DFT results

We ran PBE+D3(BJ) on CuBiSCl2 (space group No. 63) (ε_[100] = +1%, uniaxial) and found that its volume is 21.3 Å³ per atom. As measured, unstrained CuBiSCl2 (Cmcm) has a volume of 21.81 Å³/atom (diffraction).

We ran LDA on BaAl2HfO6 (space group No. 123) and found that its mean electron mass is 0.52 electron masses.

We ran MACE-MPA-0 (machine-learned potential) on MgCuGaAl3O8 (space group R3m) and found that its bulk modulus is 172 GPa.

When ilmenite-type LiTaO3 (space group R-3) is calculated with PBE0@PBE, the calculated smallest direct gap is 6.979 eV. Experiment gives LiTaO3 (R3c) a smallest direct gap of 4.9 eV (298 K).

When W3MoS4Te4 (space group P3m1) (+2% biaxial strain in the (0001) plane) is calculated with rev-vdW-DF2, the lattice constant a is 3.411 Å, the lattice constant c is 26.21 Å, the density is 8.090 g/cm³, the mean distance to the nearest neighbour is 2.570 Å, the shortest distance from Mo to its first shell of neighbours is 2.448 Å and the longest distance from Mo to its first shell of neighbours is 2.730 Å.

We ran PBE+U on MgCoMo2O8 (space group No. 12) and found that its energy of formation is -2.16 eV per atom.

We ran PET-OMAD-S+D3(BJ) (machine-learned potential) on Ge2SiN4 (space group No. 9) (biaxially strained by +1.2% in the (001) plane) and found that its energy relative to the unstrained cell is 4.172 meV/atom and its mean in-plane stress, positive in tension is 5.120 GPa.

We ran r2SCAN on ScGaAl2O6 (space group No. 146) (remark: doubtful) and found that its hole mass (harmonic mean over directions) is 1.141 m_e.

We ran revTPSS on antiperovskite Sc3AlN (in the Sc3InN lattice) and found that its calculated band gap is 0.00 eV.

We ran PBE0@PBE on Ge3N4 (space group No. 220) (biaxially strained by +0.75% in the (111) plane) and found that its calculated smallest direct gap is 3.933 eV.

When ZrSiO4 (space group P2) is calculated with r2SCAN, the calculated smallest direct gap is 5.349 eV.

We ran PBEsol on Al5P4As (space group No. 44) and found that its hole mass (harmonic mean over directions) is 0.438 m_e.

When In3GaAs4 (space group Cm) is calculated with PBEsol, the lattice constant a is 14.03 Å, the lattice constant b is 4.226 Å, the lattice constant c is 7.333 Å, the density is 5.538 g/cm³, the mean distance to the nearest neighbour is 2.543 Å and the β of the conventional cell is 99.96 °.

We ran PBE0@PBE on Sr2BiTaO6 (space group No. 148) and found that its calculated smallest direct gap is 4.248 eV.

When 3R-MoS2 (space group No. 160) is calculated with SevenNet-l3i5+D3(BJ) (machine-learned potential), the volume is 17.3 Å³ per atom. Measurements on it find a volume of 17.68 Å³/atom (diffraction).

When BaTiO3 (space group No. 38) (biaxially strained by +2.4% in the (001) plane) is calculated with LDA, the lattice constant a is 4.017 Å, the lattice constant b is 5.722 Å, the lattice constant c is 5.533 Å, the density is 6.089 g/cm³, the mean distance to the nearest neighbour is 2.061 Å and the shortest distance from Ti to its first shell of neighbours is 1.864 Å. Experimentally, BaTiO3 (Amm2) has a = 3.99, b = 5.669, c = 5.682 Å (diffraction, on the paper's own axes). Experimentally, unstrained BaTiO3 (perovskite, P4mm) has a density of 6.02 g/cm³.

When Cu2InGaO4 (space group No. 164) is calculated with r2SCAN, the bulk modulus is 152 GPa.

We ran BKS (force field) on α-cristobalite SiO2 (space group P41212) (-2% uniaxial strain along [110]) and found that its volume is 13.0 Å³ per atom. As measured, unstrained SiO2 (P41212) has a volume of 14.40 Å³/atom (338 K, diffraction).

When ScPt3B (space group No. 221) (in the ScRh3B lattice) is calculated with r2SCAN (remark: doubtful: the average over energy may be far from the value at the Fermi level itself, and can even change the other way), the density of states within about 0.2 eV of the Fermi level is 0.567 states/eV per atom.

When TaVC (space group No. 156) is calculated with vdW-DF-C09, the density of states within about 0.2 eV of the Fermi level is 0.375 states/eV per atom and the mean Fermi velocity is 2.686 10⁵ m/s.

When PdAu (space group No. 166) (biaxially strained by +2.25% in the (10-10) plane) is calculated with PET-MAD-S 1.6 (machine-learned potential), the energy relative to the unstrained cell is 6.900 meV/atom and the mean in-plane stress, positive in tension is 3.101 GPa.

We ran PBEsol on CuAgB2H8 (space group P3m1) and found that its volume is 8.9 Å³ per atom.

When InSc2N3 (space group No. 164) is calculated with PBEsol, the energy of formation is -1.29 eV per atom.

We ran GW (G0W0 from PBE) on MgZnO2 (space group No. 31) (external pressure of 5 GPa) and found that its calculated band gap is 3.67 eV. In the lab, Mg0.5Zn0.5O (alloy) shows a band gap of 4.5 eV (film, metastable solid solution).